compound & space group & system & theory & remark & result & lab value \\
\hline
CoNiSi4 & P4/mmm & - & r2SCAN & - & formation energy -0.4 eV/atom & - \\
A15 SnV$_{3}$ & - & - & PBE & - & volume 15 Å³/atom & volume 15.35 Å³/atom (diffraction) \\
Zn$_{2}$MgO$_{3}$ & #119 & uniaxial strain ∥ [001]: +3% & PBE+D3(BJ) & - & hole mass (harmonic mean over directions) 0.710 m_e & - \\
B1 PbS & - & - & LDA & - & volume 25 Å³/atom & volume 26.06 Å³/atom (250 K, diffraction) \\
ZnO & #216 & - & PBEsol & - & transverse speed of sound in a polycrystal 2.633 km/s; elastic Debye temperature 387.9 K & ZnO (P63mc): transverse speed of sound 2945 m/s (single crystal, thickness shear mode), Debye temperature 440 K (calorimetric, adiabatic calorimetry below 20 K) \\
NaNO$_{2}$ & #44 & - & LDA & - & volume 12 Å³/atom & volume 13.92 Å³/atom (diffraction) \\
RuGe$_{2}$ & #139 & - & MACE-MPA-0 (machine-learned potential) & without LO-TO splitting & highest zone-center phonon frequency 200 cm-1 & - \\
HgSnS$_{2}$ & #115 & - & PET-OMAD-S (machine-learned potential) & without LO-TO splitting & highest zone-center phonon frequency 234 cm-1 & - \\
zinc-blende AlP & - & - & PBE & - & shear modulus (Hill average) 47.23 GPa; Young's modulus (Hill average) 119.1 GPa; elastic constant C11 125.9 GPa; elastic constant C12 61.35 GPa; elastic constant C44 60.96 GPa; highest zone-centre vibration of the computed cell 426.5 cm⁻¹ & - \\
TiZrC$_{2}$ & #123 & 1:1 superlattice & PET-OMat-S (machine-learned potential) & - & volume 12 Å³/atom & - \\
Ru$_{2}$NbTa & #123 & - & PBEsol & without LO-TO splitting & highest zone-center phonon frequency 205 cm-1 & - \\
hexagonal diamond Si & #194 & - & PET-OMat-S (machine-learned potential) & - & volume 20 Å³/atom & Si (Fd-3m): volume 20.02 Å³/atom (298 K, diffraction) \\
moissanite-6H (SiC) & - & +3% strain along the [0001] axis, no transverse cell relaxation & PET-OMat-S (machine-learned potential) & - & energy relative to the unstrained cell 14.72 meV/atom; uniaxial stress, positive in tension 14.57 GPa & - \\
VZr2N3 & I4/mmm & - & PBEsol & not the ground state & density 6.955 g/cm³; mean distance to the nearest neighbour 2.151 Å; lattice constant a 3.142 Å; lattice constant c 13.32 Å; mean distance from the V site to its 6 nearest neighbours 2.212 Å & - \\
Al$_{3}$Ti & #65 & - & PBEsol & - & bulk modulus 105 GPa & Al3Ti (tI8, I4/mmm): bulk modulus 105.6 GPa (polycrystal, average of single-crystal constants) \\
AlB$_{2}$N$_{2}$P & #119 & - & PBEsol & - & theoretical band gap 0.8 eV & - \\